DFT results

Formula  Symmetry  System  Method  Remark  Result  experimental value
halite (NaCl)  -  +3% [111] uniaxial strain  GW (G0W0 from PBE)  -  computed band gap 8.0 eV  unstrained NaCl (Fm-3m): band gap 8.75 eV (at an uncertain temperature)
Pb7GeO8  Cm  -  HSE06@PBE  -  computed band gap 2.0 eV  -
cubic SrHfO3  Pm-3m  -  LDA  -  formation energy -3.7 eV/atom  SrHfO3 (monoclinic): formation enthalpy -1827 kJ/mol
ordered TiSi0.5Ge1.5  C222  under biaxial strain of +2% in the (001) plane  PBEsol  -  energy relative to the unstrained cell 9.378 meV/atom; mean in-plane stress, positive in tension 4.833 GPa  -
2H-WSe2  -  under biaxial strain of +3% in the (0001) plane  HSE06@PBE  -  computed band gap 1.2 eV  unstrained WSe2 (P63/mmc): band gap 1.2 eV (indirect)
L12 Au3Cu  -  +1% [001] uniaxial strain  LDA  -  volume 16 Å³/atom  unstrained Au3Cu (Pm-3m): volume 17.07 Å³/atom (diffraction)
Sc6GaN7  R-3m  -  PBE  -  density 4.622 g/cm³; mean distance to the nearest neighbour 2.235 Å; lattice constant a 3.176 Å; lattice constant c 53.98 Å; mean distance from the Ga site to its 6 nearest neighbours 2.190 Å  -
FePd  P6_3/mmc  under biaxial strain of -1% in the (0001) plane  PBEsol  -  volume 13 Å³/atom  -
cubic perovskite BaTiO3  -  under biaxial strain of -4.5% in the (001) plane  r²SCAN  doubtful  hole mass (harmonic mean over directions) 1.121 m_e  -
ordered CdS0.5Se0.5  P-4m2  -  AM05  -  bulk modulus 54 GPa  -
cassiterite (SnO2)  -  under biaxial strain of +2.4% in the (110) plane  PBE  -  lattice constant a 4.871 Å; lattice constant c 3.320 Å; density 6.357 g/cm³; mean distance to the nearest neighbour 2.108 Å; shortest distance from O to its first shell of neighbours 2.087 Å; longest distance from O to its first shell of neighbours 2.151 Å  unstrained SnO2 (cassiterite, P42/mnm): density 7 g/cm³ (synthetic); unstrained SnO2 (tetragonal, P42/mnm): a = 4.742, c = 3.189 Å (powder, XRD Rietveld refinement)
Cu3Ag3Sn2  R3m  -  RPBE  -  density of states within about 0.2 eV of the Fermi level 0.236 states/eV per atom  -
V3InN4  Pm-3m  -  r²SCAN  not the ground state; doubtful  formation energy -0.6 eV/atom  -
HfZrVO6  P3m1  -  BLYP  doubtful: it includes the strain energy of another functional's geometry  formation energy -3.1 eV/atom  -
Ag2PdSn  Pm  under biaxial strain of +2% in the (001) plane  r²SCAN  -  density of states within about 0.2 eV of the Fermi level 0.358 states/eV per atom; energy relative to the unstrained cell 5.582 meV/atom; mean in-plane stress, positive in tension 2.638 GPa  -
YGa3O6  R3  -3% (0001) biaxial strain, out-of-plane dimension fixed  PBE  -  mean distance to the nearest neighbour 1.948 Å; shortest distance from Y to its first shell of neighbours 2.143 Å; longest distance from Y to its first shell of neighbours 2.375 Å  -